DFT results

We ran DFT (PBE) on MoTiBi2O8 (C2) and found that its average volume per atom is 13.5 Å3/atom.

When InNi2Ge (Fm-3m) is calculated with DFT (PBE), the average volume per atom is 14.4 Å3/atom.

When NiPd2CoGe4 (Pm) is calculated with SevenNet-0 (machine-learned potential) (remark: doubtful: it relaxed to a cell whose proportions differ from the given one's by over 8%), the average volume per atom is 15.0 Å3/atom.

We ran PBE+U on CoAgScF6 (P321) and found that its average volume per atom is 14.1 Å3/atom.

When TiHfSr2O6 (I4/m) (+1.5% (001) biaxial strain) is calculated with MACE-MPA-0+D3(BJ) (machine-learned potential), the average volume per atom is 13.1 Å3/atom.

When LiC6 (P6/mmm) is calculated with PET-OMAD-S (machine-learned potential), the average volume per atom is 8.4 Å3/atom.

We ran SevenNet-l3i5 (machine-learned potential) on CrFeSi2 (P2_1) (+1.5% [100] uniaxial strain) and found that its average volume per atom is 11.7 Å3/atom.

When GaAl4P5 (I-4m2) (-0.5% biaxial strain in the (001) plane) is calculated with GFN1-xTB (tight binding), the average volume per atom is 21.5 Å3/atom.

Experimentally, NbRu (Pm-3m) has a volume of 16.14 Å³/atom (diffraction). When B2 NbRu (Pm-3m) is calculated with SCAN, the average volume per atom is 15.7 Å3/atom.

When InSbSe3 (R3m) (+1.5% (0001) biaxial strain) is calculated with DFT-LDA, the average volume per atom is 25.1 Å3/atom.

Experiment gives BaZrO3 (Pm-3m) at ambient pressure a volume of 14.73 Å³/atom (diffraction). When cubic barium zirconate (Pm-3m) (under a pressure of 8 GPa, starting symmetry P4mm) is calculated with DFT (PBEsol), the average volume per atom is 14.1 Å3/atom.

We ran PBE+U on CrAuAgO3 (C2/c) and found that its average volume per atom is 13.3 Å3/atom.

We ran PET-OMAD-S (machine-learned potential) on In4As3N (P-43m) and found that its average volume per atom is 24.6 Å3/atom.

We ran r2SCAN meta-GGA on Co5Fe2 (I4/mmm) (-1.5% (001) biaxial strain) (remark: doubtful) and found that its average volume per atom is 11.0 Å3/atom.

When NbZr2HfN4 (Cmmm) (+1.5% (001) biaxial strain) is calculated with DFT (PBEsol), the average volume per atom is 11.6 Å3/atom.

We ran MACE-MPA-0 (machine-learned potential) on TiWO5 (Pm) (at 5 GPa) and found that its average volume per atom is 12.1 Å3/atom.

Experiment gives NaBiO3 (R-3) a volume of 14.31 Å³/atom (diffraction). When ilmenite-type sodium bismuthate is calculated with DFT (PBE), the average volume per atom is 15.5 Å3/atom.

As measured, Sb2Te3 (R-3m) at ambient pressure has a volume of 31.97 Å³/atom (302 K, diffraction). When antimony telluride (R-3m) (external pressure of 2 GPa) is calculated with PBE+D3(BJ), the average volume per atom is 30.2 Å3/atom.

When FeRuBi2O6 (C2/m) (external pressure of 4.5 GPa) is calculated with AM05 (remark: doubtful), the average volume per atom is 11.7 Å3/atom.

When CrNb3N4 (Imm2) (-0.5% (010) biaxial strain) is calculated with DFT (PBEsol), the average volume per atom is 9.9 Å3/atom.

Experiment gives HgS (F-43m) at ambient pressure a volume of 25.05 Å³/atom (diffraction). When rock-salt mercury sulfide (Fm-3m) (external pressure of 2 GPa) is calculated with PBEsol+D3(BJ)+SOC, the average volume per atom is 19.2 Å3/atom.

Measurements on LaS (Fm-3m) find a volume of 24.24 Å³/atom (diffraction). We ran DFT-LDA on rock-salt lanthanum monosulfide and found that its average volume per atom is 24.0 Å3/atom.

We ran DFT (PBE) on ZnCd4Mg2S7 (R-3m) (+1% (0001) biaxial strain) and found that its average volume per atom is 19.6 Å3/atom.

We ran vdW-DF-cx on AlCo2IrTi2 (Amm2) (+0.75% (100) biaxial strain) and found that its average volume per atom is 13.4 Å3/atom.

When TiS2 (C2/m) is measured, the volume is 39.12 Å³/atom (diffraction). We ran GFN1-xTB (tight binding) on cubic titanium disulfide (Fd-3m) and found that its average volume per atom is 18.8 Å3/atom.

Experiment gives unstrained V2Ta (Fd-3m) a volume of 15.29 Å³/atom (diffraction). We ran MACE-MPA-0 (machine-learned potential) on V2Ta Laves phase (Fd-3m) (+2% [001] uniaxial strain) and found that its average volume per atom is 15.3 Å3/atom.

When AlGaIn6N8 (P3m1) (-1.5% (0001) biaxial strain) is calculated with DFT-LDA, the average volume per atom is 13.6 Å3/atom.

We ran DFT-LDA on CSi2O6 (C2) and found that its average volume per atom is 10.1 Å3/atom.

When SnCr3O8 (C2/m) (+2.25% (001) biaxial strain) is calculated with MACE-MPA-0 (machine-learned potential), the average volume per atom is 10.9 Å3/atom.

We ran SevenNet-l3i5 (machine-learned potential) on NiAu2AgSn4 (P2/m) and found that its average volume per atom is 22.2 Å3/atom.

When Zn3Cs2N2Se (P6/mmm) (external pressure of 1.5 GPa) is calculated with DFT (PBE), the average volume per atom is 28.7 Å3/atom.

When Zr4Co7Ge6 (Im-3m) (-0.5% uniaxial strain along [001]) is calculated with MACE-MPA-0 (machine-learned potential), the average volume per atom is 14.6 Å3/atom.